tysonite LaF3 (P-3c1): theory against experiment

### Shear modulus
| source | value | notes |
|---|---|---|
| DFT-r2SCAN | 44.2 GPa | calculated |
| expt. | 46 GPa | - |

### Density
| source | value | notes |
|---|---|---|
| DFT-r2SCAN | 5.94 g/cm³ | calculated |
| r2SCAN+rVV10 | 6.02 g/cm³ | calculated |
| expt. | 5.9 g/cm³ | hexagonal, 298 K |

### Band gap
| source | value | notes |
|---|---|---|
| DFT-r2SCAN | 7.06 eV | calculated |
| DFT-HSE06 | 9.78 eV | calculated |
| GW (G0W0@r2SCAN) | 11.82 eV | calculated |
| r2SCAN+rVV10 | 7.14 eV | calculated |
| expt. | 10.0 eV | approximate value |
| expt. | 9.7 eV | - |
| expt. | 10.1 eV | optical gap, 295 K, synchrotron VUV absorption edge |
| expt. | 11.2 eV | at an unstated temperature |